First-principles data

At the N12 level, B<sub>2</sub>NaNbO<sub>6</sub> (R-3) shows a computed lowest direct bandgap of 3.560 eV.
According to r2SCAN, CuNiRhTa (I-4m2) has a ρλ perpendicular to the c-axis of 14.99 10⁻¹⁶ Ω m² and a ρ × λ parallel to the c axis of 7.740 10⁻¹⁶ Ω m².
At the HISS level, LaNi<sub>2</sub>Si (R-3m) shows a volume per atom of 17.2 Å^3/atom. As measured, LaNi2Si (R-3m) has a volume of 17.63 Å³/atom (293 K, diffraction).
At the LDA level, SrLiZn2Ga (Imm2) shows a computed bandgap of 0.00 eV.